DFT results

CCl3F3Si [C2/m]; r²SCAN+rVV10+SOC; volume per atom 20.1 A^3/atom [experimental value: volume = 21.24 Å³/atom (diffraction)]
Hf5TaSiC3 [#156]; LDA; volume per atom 15.3 A^3/atom
Fe3Co4Mn3 [#156]; MACE-MPA-0 (machine-learned potential); volume per atom 10.6 A^3/atom
AlTa3 [#71]; MACE-MPA-0 (machine-learned potential); volume per atom 17.4 A^3/atom
InSe (indium monoselenide) [#139]; OFR2; volume per atom 24.4 A^3/atom
CrCdO6I [#163], ferromagnetic; r²SCAN; volume per atom 12.1 A^3/atom
cobaltite (cobalt sulfarsenide); r²SCAN; volume per atom 14.3 A^3/atom [experimental value: volume = 14.51 Å³/atom (diffraction)]
NiAs-type barium oxide [#194]; r²SCANh; volume per atom 20.4 A^3/atom